Computed values

Compound & Space group & Case & Method & Remark & Result & measured \\
\hline
InAlOs$_{2}$O$_{8}$ & P$\bar{1}$, no. 2 & - & LDA & - & DOS within ~0.4 eV of E$_{F}$ 0.569 states/eV per atom; spin polarisation in the vicinity of the Fermi level -3.47 %; max. atomic spin moment m$_{s}$ 0.404 Bohr magnetons & - \\
AlAgAu$_{2}$ & P4/mmm, no. 123 & (110) surface plane, 6.6 Å film & PBEsol & doubtful & DOS within ~0.2 eV of E$_{F}$ 0.272 states/eV per atom & - \\
Zn$_{2}$SrP$_{2}$ & I4/mmm, no. 139 & - & SevenNet-0 (machine-learned potential) & - & V/N 20.2 Å^3/atom & - \\
PtRh$_{5}$ & P4/mmm, no. 123 & (110) surface plane, 3.8 Å film & PBEsol & - & surface energy σ 2.68 J/m2 & - \\
CdAg$_{2}$SiTe$_{4}$ & I$\bar{4}$2m, no. 121 & (100) surface plane, 9.4 Å film & PBEsol & - & electron affinity (EA) 4.67 eV & - \\
β-PtO$_{2}$ & Pnnm, no. 58 & neutral oxygen vacancy (V$_{O}$), 24-atom cell, O-rich & PBEsol & - & ΔE$_{f}$ 2.71 eV & - \\
Mo$_{4}$NbTa$_{3}$ & Im$\bar{3}$m, no. 229 & - & PET-OMat-S (machine-learned potential) & - & V/N 16.9 Å^3/atom & - \\
CrFe2Al & P4/mmm & (110) surface, 7.8 Å film & r²SCAN & doubtful & DOS within ~0.2 eV of E$_{F}$ 0.667 states/eV per atom; spin polarisation in the vicinity of the Fermi level -34.18 %; max. atomic spin moment m$_{s}$ 3.396 Bohr magnetons & - \\
Cu$_{3}$Ag$_{5}$ & P4mm, no. 99 & zinc-on-copper substitution (Zn$_{Cu}$) (site 1 of 3), 1 in 12 & r²SCAN+rVV10 & - & DOS within ~0.4 eV of E$_{F}$ 0.279 states/eV per atom & - \\
Hg$_{2}$Yb & P6/mmm, no. 191 & - & PBEsol & - & B$_{0}$ 58 GPa & - \\
Al$_{3}$Pt$_{2}$La & P6/mmm, no. 191 & neutral platinum-on-aluminum antisite (Pt$_{Al}$), 36-atom cell, from the pure elements & PBEsol & - & ΔE$_{f}$ -0.36 eV & - \\
Sc$_{3}$PTe & P2$_{1}$/m, no. 11 & (010) surface plane, 5.8 Å film & TM & - & DOS within ~0.2 eV of E$_{F}$ 1.150 states/eV per atom & - \\
Sn$_{4}$Au$_{2}$Pd & C2/m, no. 12 & (110) surface plane, 11.7 Å film & r²SCAN & - & average nearest-neighbor distance ⟨d$_{NN}$⟩ 2.703 angstrom; geometric slab thickness excluding atomic radii 10.61 angstrom; shortest interatomic contact 2.671 angstrom & - \\
PtCo$_{2}$ & C2/m, no. 12 & (100) surface plane, 3.9 Å film & HSEsol & - & DOS within ~0.2 eV of E$_{F}$ 0.252 states/eV per atom; spin polarisation in the vicinity of the Fermi level -5.46 %; max. atomic spin moment m$_{s}$ 2.371 Bohr magnetons & - \\
Bi2CuO4 & P4/ncc & - & LDA & not the ground state & max. atomic spin moment m$_{s}$ 0.000 Bohr magnetons & ordered moment = 0.93 μB (for Cu, 1.5 K, neutron powder diffraction) \\
SnGeSi$_{4}$ & Pm, no. 6 & phosphorus-on-silicon substitution (P$_{Si}$) (site 4 of 8), 1 in 16 & HSE06 & - & theoretical energy gap between occupied and unoccupied states 0.000 eV & - \\
IrFe$_{3}$ & Pmmn, no. 59 & - & PET-OMat-S (machine-learned potential) & - & G$_{VRH}$ 74.93 GPa; isotropic Young's modulus in the Voigt–Reuss–Hill (VRH) scheme 205.3 GPa; Poisson's ratio (Voigt–Reuss–Hill average) 0.370; longitudinal wave velocity of the polycrystalline aggregate 5.416 km/s; speed of sound (shear waves, polycrystal) 2.463 km/s; Debye temperature from elastic wave velocities 360.1 K & - \\
Mo3SnS6Se2 & P3m1 & N substituting for S (site 2 of 6), 1 in 18 & LDA & doubtful: it includes the strain energy of another functional's geometry & substitution energy 1.53 eV & - \\
AlGa$_{5}$Mg$_{6}$ & Immm, no. 71 & - & PBEsol & - & formation energy -0.12 eV atom⁻¹ & - \\
ScZr3Ru4 & R-3m & (10-10) surface, 6.6 Å film & vdW-DF-C09 & - & DOS within ~0.2 eV of E$_{F}$ 0.769 states/eV per atom & - \\
AlPt$_{6}$Ba$_{2}$P & R$\bar{3}$m, no. 166 & - & WC & - & DOS within ~0.2 eV of E$_{F}$ 0.429 states/eV per atom & - \\
CdSiAs$_{2}$ & P$\bar{4}$m2, no. 115 & indium-on-silicon substitution (In$_{Si}$), 1 in 8 & HSE06 & - & substitution energy -0.39 eV & - \\
InRuBa$_{2}$O$_{6}$ & Fm$\bar{3}$m, no. 225 & tin-on-indium substitution (Sn$_{In}$), 1 in 4 & PBE0 & not the ground state; doubtful: the moment doesn't fit the electron count, so bands are partly filled on this k-mesh & theoretical largest gap near E$_{F}$ 1.924 eV; theoretical energy gap between occupied and unoccupied states 0.000 eV; net μ$_{spin}$ per cell 11.25 Bohr magnetons; max. atomic spin moment m$_{s}$ 2.104 Bohr magnetons & - \\
Ta2Nb3VN6 & P-6m2 & Pb substituting for Nb (site 2 of 2), 1 in 12 & r²SCAN+SOC & - & DOS within ~0.4 eV of E$_{F}$ 0.280 states/eV per atom & - \\
Pb$_{2}$Cd$_{2}$RbCs$_{3}$ & Pm, no. 6 & thallium-on-lead substitution (Tl$_{Pb}$) (site 2 of 2), 1 in 8 & HSE06 & - & substitution energy 0.74 eV & - \\
Zn$_{2}$MnBa$_{2}$As$_{2}$O$_{2}$ & I4/mmm, no. 139 & neutral arsenic vacancy (V$_{As}$), 36-atom cell, from the pure elements & PBEsol & - & ΔE$_{f}$ 2.01 eV & - \\
Nb$_{4}$TaGe$_{3}$ & I4/mcm, no. 140 & - & PBEsol & - & B$_{0}$ 197 GPa & - \\
SnZn$_{8}$Cu$_{4}$ & C2/m, no. 12 & neutral zinc vacancy (V$_{Zn}$) (14-fold site), 26-atom cell, from the pure elements & PBEsol & - & ΔE$_{f}$ 0.61 eV & - \\
In$_{4}$Ca$_{9}$ & I4/m, no. 87 & - & MS-B86bl & doubtful: it includes the strain energy of another functional's geometry & formation energy -0.33 eV atom⁻¹ & - \\
TiNb$_{2}$Ge$_{2}$ & P4/mbm, no. 127 & - & WC & - & DOS within ~0.4 eV of E$_{F}$ 0.435 states/eV per atom & - \\
CdS & R3m, no. 160 & (11$\bar{2}$0) surface plane, 8.2 Å film & LDA & - & IP 6.25 eV & CdS (P63mc): ionisation energy = 7.21 eV \\
6H-Ta$_{2}$Ba$_{4}$O$_{9}$ & P6$_{3}$/m, no. 176 & bismuth-on-tantalum substitution (Bi$_{Ta}$), 1 in 4 & optB88-vdW & doubtful: it includes the strain energy of another functional's geometry & substitution energy 8.94 eV & - \\